Computed values

compound & space group & system & theory & remark & result & lab value \\
\hline
Ta$_2$Fe$_3$Ga & P6$_3$/mmc, No. 194 & - & PET-OMat-S (machine-learned potential) & - & G$_{Hill}$ 89.95 GPa; Young's modulus E in the Hill approximation 233.5 GPa; C$_{11}$ 355.4 GPa; C$_{12}$ 131.8 GPa; C$_{13}$ 113.2 GPa; C$_{33}$ 314.1 GPa & - \\
CdZnTe$_2$ & I$\bar{4}$2d, No. 122 & - & DFT (LDA) & - & G$_{Hill}$ 17.86 GPa; Young's modulus E in the Hill approximation 47.69 GPa; C$_{11}$ 63.64 GPa; C$_{12}$ 40.72 GPa; C$_{13}$ 40.81 GPa & - \\
SnSi$_3$C$_4$ & Pmm2, No. 25 & - & PET-MAD-S 1.6 (machine-learned potential) & - & G$_{Hill}$ 152.3 GPa; Young's modulus E in the Hill approximation 361.3 GPa; ν (Hill average) 0.186; Vickers hardness (empirical model) 23.00 GPa; longitudinal sound velocity v$_l$ (polycrystalline) 9.396 km/s; transverse sound velocity v$_t$ of the polycrystalline aggregate 5.835 km/s & - \\
Ni$_2$PAs & C2/m, No. 12 & - & MACE-MPA-0 (machine-learned potential) & - & G$_{Hill}$ 54.76 GPa; Young's modulus E in the Hill approximation 144.3 GPa & - \\
rock-salt gallium nitride & Fm$\bar{3}$m, No. 225 & - & WC & - & G$_{Hill}$ 172.0 GPa; Young's modulus E in the Hill approximation 420.2 GPa; C$_{11}$ 418.2 GPa; C$_{12}$ 168.1 GPa; C$_{44}$ 212.9 GPa & GaN (P63mc): shear modulus 120 GPa (isotropic average), Young's modulus 308 GPa (single crystal) \\
Sc$_4$AlN$_5$ & R$\bar{3}$m, No. 166 & - & PET-OMAD-S (machine-learned potential) & - & G$_{Hill}$ 154.5 GPa; Young's modulus E in the Hill approximation 371.6 GPa; C$_{11}$ 427.8 GPa; C$_{12}$ 104.5 GPa; C$_{13}$ 93.50 GPa; C$_{33}$ 437.4 GPa & - \\
HfNbC$_2$ & P4/mmm, No. 123 & - & PET-OMAD-S (machine-learned potential) & - & G$_{Hill}$ 160.0 GPa; Young's modulus E in the Hill approximation 396.6 GPa; C$_{11}$ 460.4 GPa; C$_{12}$ 203.3 GPa; C$_{13}$ 95.73 GPa; C$_{33}$ 573.6 GPa & - \\
Mg$_4$Zn$_3$O$_7$ & R$\bar{3}$m, No. 166 & - & SevenNet-0 (machine-learned potential) & - & G$_{Hill}$ 69.54 GPa; Young's modulus E in the Hill approximation 181.1 GPa; C$_{11}$ 261.0 GPa; C$_{12}$ 102.2 GPa; C$_{13}$ 92.36 GPa; C$_{33}$ 274.9 GPa & - \\
Cs4PtPdC4 & P-3m1 & - & PET-OMat-S (machine-learned potential) & - & G$_{Hill}$ 13.47 GPa; Young's modulus E in the Hill approximation 35.29 GPa; C$_{11}$ 33.02 GPa; C$_{12}$ 17.96 GPa; C$_{13}$ 5.68 GPa; C$_{33}$ 219.6 GPa & - \\
K2CdZnP2 & P-6m2 & on the lattice of K2CdZnAs2 & PET-MAD-S 1.6 (machine-learned potential) & - & G$_{Hill}$ 21.13 GPa; Young's modulus E in the Hill approximation 49.93 GPa; C$_{11}$ 77.45 GPa; C$_{12}$ 19.32 GPa; C$_{13}$ 6.72 GPa; C$_{33}$ 35.67 GPa & - \\
lithium scandate (LiScO$_2$) & P4$_1$2$_1$2, No. 92 & - & MACE-MPA-0 (machine-learned potential) & - & G$_{Hill}$ 17.56 GPa; Young's modulus E in the Hill approximation 47.48 GPa; C$_{11}$ 64.73 GPa; C$_{12}$ 54.59 GPa; C$_{13}$ 37.58 GPa; C$_{33}$ 92.69 GPa & - \\
PbB$_2$GeO$_6$ & R$\bar{3}$, No. 148 & - & MACE-MPA-0 (machine-learned potential) & - & G$_{Hill}$ 54.05 GPa; Young's modulus E in the Hill approximation 140.9 GPa; C$_{11}$ 263.8 GPa; C$_{12}$ 77.99 GPa; C$_{13}$ 83.26 GPa; C$_{33}$ 126.9 GPa & - \\
In$_3$AsSb$_2$ & Imm2, No. 44 & - & PET-MAD-S 1.6 (machine-learned potential) & - & G$_{Hill}$ 21.43 GPa; Young's modulus E in the Hill approximation 55.76 GPa; ν (Hill average) 0.301; Vickers hardness (empirical model) 3.236 GPa; longitudinal sound velocity v$_l$ (polycrystalline) 3.658 km/s; transverse sound velocity v$_t$ of the polycrystalline aggregate 1.952 km/s & - \\
Ga$_3$P$_2$Sb & P3m1, No. 156 & cell parameters taken from In$_3$P$_2$Sb & PET-OMAD-S (machine-learned potential) & - & G$_{Hill}$ 27.40 GPa; Young's modulus E in the Hill approximation 56.23 GPa; C$_{11}$ 54.97 GPa; C$_{12}$ 3.61 GPa; C$_{13}$ -0.63 GPa; C$_{33}$ 63.42 GPa & - \\
potassium oxide (K$_2$O) & Fm$\bar{3}$m, No. 225 & - & DFT (LDA) & - & G$_{Hill}$ 16.39 GPa; Young's modulus E in the Hill approximation 43.03 GPa; C$_{11}$ 75.22 GPa; C$_{12}$ 19.72 GPa; C$_{44}$ 11.36 GPa & - \\
Ga$_4$SeS$_3$ & P$\bar{3}$m1, No. 164 & ordering with P$\bar{3}$m1 symmetry, 17% of pairs unlike & PET-OMat-S+D3(BJ) (machine-learned potential) & - & G$_{Hill}$ 23.18 GPa; Young's modulus E in the Hill approximation 56.92 GPa; ω$_{max}$(Γ) of the simulation cell 348.2 1/cm; configurational energy (P3m1 ordering taken as zero) 0.068 meV/atom & - \\
TaSi$_4$C$_5$ & P3m1, No. 156 & - & PET-OMat-S (machine-learned potential) & - & G$_{Hill}$ 124.7 GPa; Young's modulus E in the Hill approximation 310.1 GPa; C$_{11}$ 420.4 GPa; C$_{12}$ 98.40 GPa; C$_{13}$ 77.65 GPa; C$_{33}$ 468.4 GPa & - \\
MnTaP$_2$ & P$\bar{3}$m1, No. 164 & - & MACE-MPA-0 (machine-learned potential) & - & G$_{Hill}$ 84.37 GPa; Young's modulus E in the Hill approximation 214.7 GPa; C$_{11}$ 215.5 GPa; C$_{12}$ 105.0 GPa; C$_{13}$ 133.0 GPa; C$_{33}$ 260.2 GPa & - \\
TaCu & Pm$\bar{3}$m, No. 221 & P4/mmm symmetry prior to optimization & PET-OMat-S (machine-learned potential) & - & G$_{Hill}$ 25.21 GPa; Young's modulus E in the Hill approximation 72.34 GPa; energy per atom referenced to the CuPt-type structure -71.10 meV/atom; ν (Hill average) 0.435 & - \\
zinc-blende GaSb & F-43m & - & DFT (PBE) & doubtful & G$_{Hill}$ 26.93 GPa; Young's modulus E in the Hill approximation 67.30 GPa; C$_{11}$ 70.88 GPa; C$_{12}$ 31.71 GPa; C$_{44}$ 33.34 GPa; ν (Hill average) 0.249 & shear modulus 34 GPa (polycrystal, 298 K), Young's modulus 85 GPa (polycrystal, 298 K), C11 88.42 GPa (zincblende, 298 K), C12 40.3 GPa (at 298 K, from ultrasonic wave velocities), C44 43.16 GPa (single crystal, 298 K), Poisson's ratio 0.31 (zincblende) \\
TiCoNi$_3$Si$_{10}$ & R3m, No. 160 & - & PET-OMat-S (machine-learned potential) & - & G$_{Hill}$ 53.81 GPa; Young's modulus E in the Hill approximation 142.8 GPa; C$_{11}$ 208.6 GPa; C$_{12}$ 115.8 GPa; C$_{13}$ 92.06 GPa; C$_{33}$ 222.3 GPa & - \\
TiPtS$_2$Se$_2$ & Pm, No. 6 & - & SevenNet-l3i5+D3(BJ) (machine-learned potential) & - & G$_{Hill}$ 21.38 GPa; Young's modulus E in the Hill approximation 56.87 GPa; ν (Hill average) 0.330 & - \\
In$_4$Se$_3$S & P3m1, No. 156 & - & PET-OMAD-S+D3(BJ) (machine-learned potential) & - & G$_{Hill}$ 19.00 GPa; Young's modulus E in the Hill approximation 48.76 GPa; C$_{11}$ 71.83 GPa; C$_{12}$ 29.51 GPa; C$_{13}$ 20.45 GPa; C$_{33}$ 56.73 GPa & - \\
TiVCSi & R3m, No. 160 & - & MACE-MPA-0 (machine-learned potential) & - & G$_{Hill}$ 71.39 GPa; Young's modulus E in the Hill approximation 187.6 GPa; C$_{11}$ 277.0 GPa; C$_{12}$ 120.6 GPa; C$_{13}$ 112.7 GPa; C$_{33}$ 264.1 GPa & - \\
NiAg & P-6m2 & - & PET-OMat-S (machine-learned potential) & - & G$_{Hill}$ 51.14 GPa; Young's modulus E in the Hill approximation 135.6 GPa; C$_{11}$ 214.1 GPa; C$_{12}$ 105.7 GPa; C$_{13}$ 76.07 GPa; C$_{33}$ 227.0 GPa & - \\
In2AlPSb2 & I-4m2 & - & PET-MAD-S 1.6 (machine-learned potential) & - & G$_{Hill}$ 24.31 GPa; Young's modulus E in the Hill approximation 62.97 GPa; C$_{11}$ 87.95 GPa; C$_{12}$ 24.31 GPa; C$_{13}$ 40.94 GPa; C$_{33}$ 73.03 GPa & - \\
ideal β-cristobalite germanium dioxide & - & - & MACE-MPA-0+D3(BJ) (machine-learned potential) & - & G$_{Hill}$ 30.68 GPa; Young's modulus E in the Hill approximation 83.70 GPa; C$_{11}$ 123.9 GPa; C$_{12}$ 91.93 GPa; C$_{44}$ 47.40 GPa & GeO2 (amorphous): Young's modulus 43 GPa; GeO2 (amorphous, vitreous): shear modulus 18.9 GPa (77 K) \\
TaNb$_4$C$_5$ & R$\bar{3}$m, No. 166 & - & PET-OMat-S (machine-learned potential) & - & G$_{Hill}$ 159.1 GPa; Young's modulus E in the Hill approximation 403.5 GPa; C$_{11}$ 491.3 GPa; C$_{12}$ 172.3 GPa; C$_{13}$ 206.4 GPa; C$_{33}$ 459.1 GPa & - \\
TiSiO4 & P2 & - & rigid-ion Morse (force field) & - & G$_{Hill}$ 23.56 GPa; Young's modulus E in the Hill approximation 49.50 GPa & - \\
S3MoO12 & R-3 & - & PET-OMAD-S (machine-learned potential) & - & G$_{Hill}$ 100.7 GPa; Young's modulus E in the Hill approximation 217.6 GPa; C$_{11}$ 191.8 GPa; C$_{12}$ -17.88 GPa; C$_{13}$ 61.36 GPa; C$_{33}$ 214.1 GPa & - \\
NaNbO3 & Pm-3m & - & MACE-MPA-0 (machine-learned potential) & - & G$_{Hill}$ 93.70 GPa; Young's modulus E in the Hill approximation 238.6 GPa; C$_{11}$ 373.2 GPa; C$_{12}$ 76.14 GPa; C$_{44}$ 68.23 GPa; ν (Hill average) 0.273 & - \\
Ni$_3$Zn & Pm$\bar{3}$m, No. 221 & cell parameters taken from Ni$_3$Si & MACE-MPA-0 (machine-learned potential) & - & G$_{Hill}$ 84.75 GPa; Young's modulus E in the Hill approximation 226.8 GPa; C$_{11}$ 289.0 GPa; C$_{12}$ 206.0 GPa; C$_{44}$ 136.2 GPa; ν (Hill average) 0.338 & - \\